Calculated properties

| formula | space group | system | method | remark | result | measured |
|---|---|---|---|---|---|---|
| orthorhombic As₆Ga₇InP₂ | Cmm2 | Vac_As[0] defect (site 2 of 3), 32-atom host supercell | CAM-B3LYP | doubtful: a missing or small moment may come from starting with too little spin, or none | computed widest gap near the Fermi level 0.617 eV; computed gap between filled and empty levels 0.000 eV; net spin moment of the cell 0.000 μB; largest spin moment on one atom 0.000 μB | - |
| monoclinic F₅GaTi | C2/c | Vac_Ga[0] defect, 28-atom host supercell | WC | - | computed widest gap near the Fermi level 1.773 eV; computed gap between filled and empty levels 0.775 eV | - |
| trigonal CrLiO₄Rb | P31c | F_O defect (5-fold site), F doping level: 12.5% | DD-RSH-CAM | doubtful: the run may have ended in a false, metastable or unconverged electronic or spin state | computed widest gap near the Fermi level 2.704 eV; computed gap between filled and empty levels 0.000 eV; largest spin moment on one atom 1.889 μB | - |
| orthorhombic silica (SiO₂) | Cmc2₁ | Oᵢ[0] defect, 24-atom host supercell | HSE06 | - | computed widest gap near the Fermi level 6.527 eV; computed gap between filled and empty levels 6.527 eV | undoped SiO2 (amorphous, fused silica): band gap 9.0 eV (298 K) |
| monoclinic AsBrS | P2₁/m | - | HSE06+D3(BJ) | - | computed widest gap near the Fermi level 1.866 eV; computed gap between filled and empty levels 1.866 eV | AsBrS (phase not stated): band gap 2.5 eV (temperature dependence of conductivity) |
| trigonal potassium hexahydridosilicate | - | - | HSE06 | - | computed widest gap near the Fermi level 2.749 eV; computed gap between filled and empty levels 2.749 eV | - |
| orthorhombic strontium orthostannate (Sr₂SnO₄) | Cmce | P_Sn defect, P doping level: 25% | LDA | - | computed widest gap near the Fermi level 2.297 eV; computed gap between filled and empty levels 0.000 eV | undoped Sr2SnO4 (Cmce): optical gap 4.6 eV (roughly, at an unstated temperature, by optical absorption) |
| monoclinic NbO₈Sc₂Ta | C2 | - | LDA | - | computed widest gap near the Fermi level 3.323 eV; computed gap between filled and empty levels 3.323 eV | - |